According to vdW-DF-cx, orthorhombic caesium thiocyanate (space group Pnma) has a formation enthalpy of -0.51 eV per atom. When it is measured, the formation enthalpy is -50 kcal/mol (298 K, thiocyanate).
At the PET-MAD (a learned potential that was trained on r²SCAN), at its own relaxed structure and not DFT's level, D8m pentamolybdenum trisilicide shows a formation enthalpy of -0.40 eV per atom. Experiment gives it a formation enthalpy of -314 kJ/mol (at 298 K, by combustion calorimetry).
According to r2SCAN meta-GGA, orthorhombic Ba3P3O10Cl (space group Pca2_1) has a formation enthalpy of -2.90 eV per atom.
According to revPBE+D3, Na2Be4(B2O5)(BO3)2 (space group P1) has a formation enthalpy of -2.41 eV per atom.
According to HSE06, corrected for spin-orbit coupling, orthorhombic HgCdSBr (space group Cmmm) has a formation enthalpy of -0.33 eV per atom.
At the RPBE level, cubic Laves phase LaIr2 shows a formation enthalpy of -0.70 eV per atom.
At the RPBE level, cubic GdRh2 intermetallic (space group Fd-3m) shows a formation enthalpy of -0.70 eV per atom. Experiment gives GdRh2 (Fd-3m) a formation enthalpy of -196.2 kJ/mol (powder, direct synthesis calorimetry).
At the r2SCAN meta-GGA level, tetragonal thallium lead telluride (Tl4PbTe3) (space group I4/mcm) shows a formation enthalpy of -0.41 eV per atom.
According to vdW-DF2, 211 MAX phase Ti2AlC has a formation enthalpy of -0.65 eV per atom.
According to r²SCAN0, monoclinic potassium indium selenide (KInSe2) (space group C2/c) has a formation enthalpy of -1.19 eV per atom.
According to B3LYP, hexagonal potassium nonahydridorhenate(VII) (space group P-62m) has a formation enthalpy of -0.32 eV per atom.
At the r²SCAN+D4 level, orthorhombic LaRh intermetallic (space group Cmcm) shows a formation enthalpy of -0.74 eV per atom. Experiment gives it a formation enthalpy of -113 kJ/mol (298 K, high temperature calorimetry).